DFT results

According to DFT (r2SCAN), rhombohedral AgBiP2Se6 (space group #148) has a r2SCAN-calculated gap in the absence of spin-orbit effects of 1.66 eV. Experiment gives AgBiP2Se6 (R-3) a band gap of 1.6 eV (an indirect gap, at 20 K, by optical transmission, on a thin flake). According to r²SCAN+rVV10, triclinic PaSe2BrCl (space group #2) has a ΔEf of -1.51 eV/atom.